Crystal, Space group, System, Theory, Remark, Result, expt.
YScInN3, P3m1, -2% biaxial strain in the (0001) plane, MN15-L, -, calculated smallest valence-to-conduction band gap at the same k-point 2.265 eV, -
Zr2RuPd, "Fm-3m, no. 225", -, PET-OMAD-S (machine-learned potential), -, formation energy from the elements -0.58 eV atom⁻¹, -
InGa3P2Sb2, Pm, -, SevenNet-l3i5 (machine-learned potential), -, GH 23.79 GPa; VRH Young's modulus 61.80 GPa; polycrystalline Poisson's ratio ν (Hill average) 0.299; Vickers hardness predicted by an empirical model 3.592 GPa; longitudinal sound velocity vl (polycrystalline) 4.092 km/s; vt (polycrystal) 2.192 km/s, -
Tl2Ga2AlAs5, "I-4m2, no. 119", -, DFT-r2SCAN, -, lowest zone-center optical phonon frequency (negative if imaginary) 32.50 cm-1, -
half-Heusler MgCuSn, -, -, DFT-PBEsol, -, cell volume per atom 19.4 A^3/atom, volume 20.09 Å³/atom (diffraction)
KRbAl2O4, "I-4, no. 82", -, DFT-r2SCAN, -, formation energy from the elements -2.79 eV atom⁻¹, -
Cu2ZnZrSe4, "I-42m, no. 121", -, MACE-MPA-0 (machine-learned potential), without LO-TO splitting, highest Γ-point phonon frequency 239 cm-1, -
ZrPtGa, "P6_3/mmc, no. 194", -, PET-MAD-S 1.6 (machine-learned potential), -, cell volume per atom 17.2 A^3/atom, -
Cu2Co2PtNi, "P4/mmm, no. 123", "+1% biaxial strain in the (001) plane, other dimensions held", DFT-r2SCAN, -, calculated electronic band gap 0.00 eV, -
PdNb2S4Se2, "C2/m, no. 12", +1% uniaxial strain along [010], HSE12s, -, calculated electronic band gap 0.00 eV, -
Ti3TeSe5, "P31m, no. 157", -, rVV10, -, DOS near EF (about ±0.2 eV) 0.388 states/eV per atom, -
PbF3, "Fm-3m, no. 225", -, DFT-HSE06, -, calculated electronic band gap 3.17 eV, -
Cu2CdSiSe2Te2, "C2, no. 5", -, MACE-MPA-0 (machine-learned potential), -, cell volume per atom 26.0 A^3/atom, -
Sc3NiCu2, "Cmmm, no. 65", at 2 GPa, DFT-r2SCAN, -, cell volume per atom 16.2 A^3/atom, -
CsK3Zn2Se4, "Cm, no. 8", -, DFT-r2SCAN, -, average distance from the Cs site to its 8 nearest neighbors 3.582 Å, -
BiSeO, "I4/mmm, no. 139", -, DFT-PBEsol, -, lowest zone-center optical phonon frequency (negative if imaginary) 52.62 cm-1, -
Nb4Pt, "Fmmm, no. 69", -, r²SCAN+D3(BJ)+SOC, -, DOS near EF (about ±0.4 eV) 0.966 states/eV per atom, -
Al6WO12, "R-3, no. 148", -, DFT-PBEsol, doubtful, electron band mass 6.08 m₀, -
Ga4AlN5, I-4m2, at 2 GPa, DFT-r2SCAN, without LO-TO splitting, highest Γ-point phonon frequency 792 cm-1, -
B5P2AsBi2, "C2, no. 5", -, GW (G0W0 from r²SCAN), -, calculated smallest valence-to-conduction band gap at the same k-point 2.100 eV, -
CaNiCu4, "P-6m2, no. 187", -, SevenNet-0 (machine-learned potential), -, lowest zone-center optical phonon frequency (negative if imaginary) 86.50 cm-1, -
YZrIr2Al, I-4m2, -1.2% uniaxial strain along [001], PET-OMat-S (machine-learned potential), -, lowest zone-center optical phonon frequency (negative if imaginary) 85.03 cm-1, -
MgY2Ag, "P4mm, no. 99", -, DFT-r2SCAN, -, DOS near EF (about ±0.2 eV) 1.217 states/eV per atom; average vF 2.573 10⁵ m/s; directionally averaged bare plasma frequency 3.626 eV; Drude plasma frequency for light polarized in the basal plane 3.880 eV; free-carrier plasma energy in the c direction 3.057 eV; directionally averaged resistivity–mean free path product 12.16 10⁻¹⁶ Ω m², -
Zr2NbCo2, "Immm, no. 71", -, PBEsol+DMFT, -, maximum dynamically screened moment of a d shell in the paramagnetic state 0.099 μB; maximum instantaneous local moment of a d shell 1.741 μB; quasiparticle mass renormalization 1.129, -